Calculated properties

1. Si$_{2}$MoWO$_{10}$ in P$\bar{1}$, #2: r2SCAN+D3(BJ) (remark: doubtful) directionally averaged hole effective mass (harmonic mean) 4.090 m0
2. HfGeO$_{4}$ in P$\bar{4}$2$_{1}$m, #113: r2SCAN meta-GGA formation energy per atom -2.70 eV per atom
3. YPt$_{2}$Zn$_{3}$ in Imm2, #44, on the lattice of YPt2Au3: r2SCAN+SOC density of electronic states g(E) within roughly 0.2 eV on either side of the Fermi level 0.368 states/eV per atom
4. BaCu$_{3}$O$_{4}$ in Cmmm, #65, +4.5% uniaxial strain along [001]: DFT (PBEsol) magnetic moment per atom 0.05 Bohr magnetons per atom
5. Ca$_{4}$SSe$_{3}$ in P4/mmm, #123: r2SCAN meta-GGA volume per atom 25.5 Å^3/atom
6. Sc$_{2}$AlC MAX phase: r2SCAN meta-GGA crystallographic density D$_{x}$ 3.038 g cm⁻³, ⟨d$_{NN}$⟩ 2.490 Å, a 3.289 Å, c-axis lattice parameter 15.04 Å, average nearest-neighbor distance at the 6-coordinate C site 2.267 Å
7. MnP-type NiGe: rev-vdW-DF2 density of electronic states g(E) within roughly 0.4 eV on either side of the Fermi level 0.344 states/eV per atom
8. FeIn$_{2}$Si in P6$_{3}$/mmc, #194: PET-OMat-S (machine-learned potential) (remark: doubtful: it relaxed to a cell whose proportions differ from the given one's by over 8%) C$_{44}$ 31.30 GPa, Voigt-Reuss-Hill Poisson ratio ν$_{VRH}$ 0.355, v$_{L}$ (polycrystal) 4.226 km s⁻¹, transverse sound velocity v$_{t}$ of the polycrystalline aggregate 2.004 km s⁻¹, Debye temperature from elastic constants 257.8 K
9. GeTe$_{2}$ in Pbcn, #60: SG4 (remark: doubtful: it relaxed to a cell whose proportions differ from the given one's by over 8%) volume per atom 26.9 Å^3/atom
10. WC-type RuB: HSE06 hybrid DFT volume per atom 9.9 Å^3/atom
11. SrMn2F6 in P-31m: BEEF-vdW largest local magnetic moment (spin contribution) 4.603 Bohr magnetons
12. Ti$_{3}$Te$_{2}$ in I4/mmm, #139: r2SCAN+D3(BJ) volume per atom 21.5 Å^3/atom
13. potassium silver iridium chloride (K2AgIrCl6) in P-3m1: HSE06 hybrid DFT formation energy per atom -1.25 eV per atom
14. RbAuO$_{2}$ in C2/m, #12: DFT (PBEsol) formation energy per atom -0.82 eV per atom
15. PtSi in P4/nmm, #129: AM05 formation energy per atom -0.67 eV per atom [measured: PtSi (Pnma): formation enthalpy -120 kJ/mol (298.15 K)]
16. A15 Cr$_{3}$Pt in Pm$\bar{3}$n, #223: DFT (PBEsol) (remark: without LO-TO splitting) maximum zone-center phonon frequency (no LO-TO splitting) 258 cm-1
17. RbAg2H2F in I4/mmm: HSE06 hybrid DFT volume per atom 17.5 Å^3/atom
18. ZnTiO$_{3}$ in Cmc2$_{1}$, #36, +3% uniaxial strain along [010], other dimensions held: OFR2 computed band gap 2.44 eV [measured: unstrained ZnTiO3 (R-3): band gap 3.06 eV]
19. Sr$_{2}$Cu in Pnnm, #58: r2SCAN meta-GGA (remark: without LO-TO splitting) maximum zone-center phonon frequency (no LO-TO splitting) 134 cm-1
20. LaCd$_{2}$ in P6/mmm, #191: HSE06 hybrid DFT (remark: doubtful: it includes the strain energy of another functional's geometry) formation energy per atom -0.40 eV per atom
21. Nb$_{2}$IrPt$_{5}$ in I4/mmm, #139: HSE06 hybrid DFT bulk modulus B$_{0}$ 291 GPa
22. CoPtF$_{6}$ in R$\bar{3}$, #148, -0.8% biaxial strain in the (10-10) plane: r2SCAN meta-GGA (remark: without LO-TO splitting) maximum zone-center phonon frequency (no LO-TO splitting) 562 cm-1
23. LaYAuZn in P4mm, #99: DFT (PBEsol) formation energy per atom -0.56 eV per atom
24. AgY$_{2}$Sc in P4/mmm, #123, on the lattice of MgY2Sc: r2SCAN meta-GGA ⟨d$_{NN}$⟩ 3.282 Å, average nearest-neighbor distance at the 12-coordinate Ag site 3.371 Å
25. Rh$_{2}$In$_{2}$Sn in P$\bar{3}$m1, #164: mBEEF formation energy per atom -0.51 eV per atom
26. Cd$_{3}$ZnO$_{4}$ in Pm, #6: SOGGA11-X computed direct band gap 3.187 eV [measured: Cd3ZnO4 (alloy, Fm-3m): optical gap 2.8 eV]
27. Sr$_{4}$PbTeSe$_{4}$ in I4/m, #87: r2SCAN meta-GGA volume per atom 31.9 Å^3/atom
28. B$_{2}$PSb in R3m, #160, +1.5% uniaxial strain along [0001], other dimensions held: r2SCAN meta-GGA E(ε) − E(0) 3.257 meV per atom, σ (uniaxial, tension positive) 4.721 GPa
29. Sc2NO in R-3m: r2SCAN meta-GGA 300 K lattice-scattering resistivity in the basal plane 10.35 μΩ-cm, phonon-limited electrical resistivity ρ$_{c}$ at 300 K 13.48 μΩ-cm, electron-phonon interaction constant lambda 0.347, mean free path of electrons at 300 K 10.38 nm
30. MgAl$_{2}$Se$_{4}$ in I422, #97: r2SCAN meta-GGA electron band mass 0.18 m0
31. lithium iron zirconium oxide (LiFeZr2O6) in R3: r2SCAN+rVV10 (remark: doubtful) directionally averaged hole effective mass (harmonic mean) 2.914 m0
32. MoHf$_{2}$S$_{6}$ in R$\bar{3}$, #148: r2SCAN+rVV10 density of electronic states g(E) within roughly 0.2 eV on either side of the Fermi level 0.353 states/eV per atom, electron spin polarization in an energy window around E$_{F}$ 99.92 %, shear modulus (VRH average) 27.08 GPa, Young's modulus E in the Hill approximation 66.24 GPa, C$_{11}$ 138.4 GPa, C$_{12}$ 29.32 GPa